{"compound": "kotulskite (PdTe)", "space_group": "P63/mmc", "system": "-1.2% uniaxial strain along [1-100]", "measured": "unstrained PdTe (P63/mmc): volume 21.17 Å³/atom (diffraction)", "method": "DFT-HSE06", "average volume per atom [Å³ per atom]": 21.3}
{"compound": "Rb2S", "space_group": "P42/mnm", "measured": "Rb2S (Fm-3m): volume 37.31 Å³/atom (diffraction)", "method": "DFT-HSE06", "average volume per atom [Å³ per atom]": 47.5}
{"compound": "orthorhombic Bi1 In1 O4", "space_group": "Cmmm", "method": "Hartree-Fock", "average volume per atom [Å³ per atom]": 12.8}
{"compound": "rhombohedral N2 Sc2 Zr1", "space_group": "R-3m", "method": "DFT-PBEsol", "average volume per atom [Å³ per atom]": 14.1}
{"compound": "orthorhombic As2 Ga1 N2 Sb3", "space_group": "Cmm2", "method": "DFT-r2SCAN", "average volume per atom [Å³ per atom]": 21.6}
{"compound": "cubic In1 Ni2 Ti1", "space_group": "Fm-3m", "method": "AM05", "average volume per atom [Å³ per atom]": 13.7}
{"compound": "trigonal Cd2 Mg1 S3", "space_group": "P-3m1", "system": "-0.5% biaxial strain in the (0001) plane", "method": "PET-OMAD-S (machine-learned potential)", "average volume per atom [Å³ per atom]": 18.9}
{"compound": "rhombohedral Au3 Bi2 K1 Rb2", "space_group": "R-3m", "system": "at 1 GPa", "method": "DFT-HSE06", "average volume per atom [Å³ per atom]": 32.9}
{"compound": "rhombohedral Al4 Pd1 Si1", "space_group": "R-3m", "method": "DFT-PBEsol", "average volume per atom [Å³ per atom]": 17.4}
{"compound": "orthorhombic In1 Mg3 Ni2 Rh2", "space_group": "Fmmm", "method": "DFT (LDA)", "average volume per atom [Å³ per atom]": 14.0}
{"compound": "trigonal N1 W1 Zr1", "space_group": "P31m", "method": "DFT-PBEsol", "average volume per atom [Å³ per atom]": 13.5}
{"compound": "monoclinic Hf2 S5 Se1 Ti1", "space_group": "Cm", "system": "+3% uniaxial strain along [100]", "method": "r²SCAN+D3(BJ)", "average volume per atom [Å³ per atom]": 22.2}